Simulation summary

Calculations on trigonal B$_{3}$N$_{2}$P (P3m1) with PET-OMat-S (machine-learned potential) (remark: without LO-TO splitting) yield a maximum zone-center phonon frequency (no LO-TO splitting) of 1175 cm^-1. With GGA-PBEsol, we obtain for tetragonal zirconium orthosilicate (I4$_{1}$/a) (in the ZrGeO$_{4}$ lattice) a minimum optical phonon frequency ω$_{min}$ at the Γ point (imaginary modes negative) of 177.0 cm^-1, an ε$_{∞}$ (isotropic average) of 4.691, a n$_{avg}$ (long-wavelength limit, mean over directions) of 2.166 and a birefringence (n$_{e}$ − n$_{o}$) of -0.026. As measured, unstrained ZrSiO4 (phase not stated) has an electronic permittivity of 3.8 (refractive index squared). As measured, unstrained ZrSiO4 (zircon, I41/amd) has a refractive index of 1.95 (at 589 nm) and a size of the birefringence of 0.059 (at 589 nm, high type). With GGA-PBEsol, we obtain for tetragonal barium manganese arsenide (I4/mmm) a mean atomic volume of 21 Å^3/atom. With PW91, we obtain for Cr2WAlN4 (P3m1) (remark: doubtful) a D(E) averaged from about 0.4 eV below to about 0.4 eV above E$_{F}$ of 0.606 states/eV per atom. With MACE-MPA-0 (machine-learned potential), we obtain for orthorhombic ordered In$_{0.75}$Ga$_{0.25}$As$_{0.75}$P$_{0.25}$ (Amm2) a formation energy from the elements of -0.3 eV atom⁻¹. With PW91, we obtain for tetragonal CeRhIn$_{5}$ (P4/mmm) ((001) in-plane biaxial strain of -3.6%) a theoretical bandgap of 0.0 eV. In the lab, unstrained CeRhIn5 (P4/mmm) shows a band gap of 0 eV (a metal, no gap). Calculations on trigonal VNbN$_{2}$ (P$\bar{3}$m1) with LDA yield a minimum optical phonon frequency ω$_{min}$ at the Γ point (imaginary modes negative) of 249.2 cm^-1. Calculations on TiNiSi2 (P4/mmm) (+2% biaxial strain in the (001) plane) with GGA-PBE yield a D(E) averaged from about 0.2 eV below to about 0.2 eV above E$_{F}$ of 0.475 states/eV per atom, an avg. Fermi velocity v$_{F}$ of 4.256 10⁵ m/s, an elastic strain energy of 8.052 meV per atom and a mean biaxial stress (tension positive) of 4.920 GPa. Calculations on hexagonal ordered Zr$_{0.5}$Ti$_{0.5}$N (P$\bar{6}$m2) with r2SCAN+rVV10 yield a mean atomic volume of 11 Å^3/atom. With PET-OMat-S+D3(BJ) (machine-learned potential), we obtain for Mg3Zn5O8 (Cm) (-1.5% uniaxial strain along [100]) a mean atomic volume of 12 Å^3/atom. With GGA-PBE, we obtain for L1₁-ordered CuPt a formation energy from the elements of -0.2 eV atom⁻¹. Calculations on rhombohedral AgScPBr (R3m) with GGA-PBE yield a reciprocal of the direction-averaged inverse hole effective mass of 0.750 m0, a single-crystal elastic constant C11 of 88.49 GPa, a single-crystal elastic constant C12 of 21.76 GPa, a single-crystal elastic constant C13 of 2.03 GPa and a single-crystal elastic constant C33 of 10.43 GPa. Calculations on orthorhombic ordered K$_{0.5}$Li$_{0.5}$HO (Amm2) with WC (remark: doubtful: it includes the strain energy of another functional's geometry) yield a formation energy from the elements of -1.4 eV atom⁻¹. With r²SCAN, we obtain for NiSi (P63/mmc) a D(E) averaged from about 0.2 eV below to about 0.2 eV above E$_{F}$ of 0.403 states/eV per atom and an avg. Fermi velocity v$_{F}$ of 7.575 10⁵ m/s. With HSE06@PBE, we obtain for SnSiO4 (I41md) a theoretical smallest valence-to-conduction band gap at the same k-point of 4.386 eV. With PET-OMat-S (machine-learned potential), we obtain for orthorhombic Co$_{2}$NiSi$_{6}$ (Fmmm) a mean atomic volume of 13 Å^3/atom. With GGA-PBE, we obtain for hexagonal AgMg$_{3}$ (P6$_{3}$/mmc) (remark: doubtful) a D(E) averaged from about 0.2 eV below to about 0.2 eV above E$_{F}$ of 0.291 states/eV per atom. With revPBE, we obtain for AgCu2Ni (F-43m) a formation energy from the elements of 0.2 eV atom⁻¹. Calculations on monoclinic ordered Ga$_{0.875}$Al$_{0.125}$P$_{0.75}$Sb$_{0.25}$ (Pm) ((001) in-plane biaxial strain of -3%) with GFN1-xTB (tight binding) yield a mean atomic volume of 23 Å^3/atom. Calculations on NbZrV2Si4 (Pmm2) (at 8 GPa) with r²SCAN yield a D(E) averaged from about 0.2 eV below to about 0.2 eV above E$_{F}$ of 0.603 states/eV per atom. With GGA-PBEsol, we obtain for orthorhombic IrRh$_{2}$NiAl$_{4}$ (Pmm2) a density ρ of 9.064 g/cm³, a mean nearest-neighbour (NN) spacing of 2.537 Å, a lattice parameter a of 2.939 Å, a unit-cell parameter b of 4.197 Å, a lattice constant c of 8.386 Å and a ⟨d⟩ from the Rh site to its 14 NNs of 2.737 Å. Calculations on orthorhombic WSnO$_{4}$ (Pnna) with r²SCAN yield a lattice parameter a of 5.615 Å, a unit-cell parameter b of 11.76 Å, a lattice constant c of 5.013 Å, a density ρ of 7.353 g/cm³, a mean nearest-neighbour (NN) spacing of 1.903 Å and a smallest first-neighbour distance of tin of 2.182 Å. Measurements on it find a = 5.627, b = 11.649, c = 4.997 Å (diffraction, on the paper's own axes). With GGA-PBE, we obtain for trigonal ordered Cd$_{0.5}$Zn$_{0.5}$O (P3m1) ((0001) in-plane biaxial strain of +1%) a lattice parameter a of 3.465 Å, a lattice constant c of 5.624 Å, a density ρ of 5.958 g/cm³, a mean nearest-neighbour (NN) spacing of 2.050 Å, a smallest first-neighbour distance of zinc of 1.971 Å and a largest Zn–ligand distance in the first coordination shell of 2.076 Å. Calculations on In3PSb2 (I4/mmm) (at 3 GPa) with r²SCAN yield a volume strain ε$_{V}$ of -4.455 %. Calculations on La2Cr2In (Pbam) with GGA-PBE yield a lattice parameter a of 7.208 Å, a unit-cell parameter b of 7.268 Å and a lattice constant c of 4.818 Å. With GGA-PBE, we obtain for monoclinic RuCo$_{4}$Si$_{10}$ (C2/m) (at 8 gigapascals) a D(E) averaged from about 0.4 eV below to about 0.4 eV above E$_{F}$ of 0.298 states/eV per atom. With GGA-PBE, we obtain for orthorhombic Na$_{12}$Au$_{2}$CuAgO$_{8}$ (Amm2) (ε$_{biax}$ = -3% in the (001) plane, all other strains zero) a m$_{e}$* of 1.11 m0. With GGA-PBE, we obtain for PbGaSnH (P3m1) an avg. Fermi velocity v$_{F}$ of 5.670 10⁵ m/s. With HSE06@PBE, we obtain for CsYCdSe3 (Cmcm) (+2.4% shear strain between [010] and [001]) a theoretical smallest valence-to-conduction band gap at the same k-point of 3.070 eV. Experimentally, CsYCdSe3 (Cmcm) has an optical gap of 2.54 eV (for light along the 11.1 Å axis, at an unstated temperature, by optical absorption, on a single crystal). Calculations on tetragonal Na$_{3}$Cl$_{2}$Br (I4/mmm) (ε$_{biax}$ = +3% in the (110) plane, all other strains zero) with GGA-PBEsol yield an ε(0) of 8. With GGA-PBEsol, we obtain for LaZn5 (P6/mmm) a mean atomic volume of 17 Å^3/atom. When it is measured, the volume is 18.36 Å³/atom (296 K, diffraction). With GGA-PBE, we obtain for monoclinic V$_{9}$CrFe$_{2}$Ga$_{4}$ (Pm) a net magnetic moment μ of 0.0 μB/atom.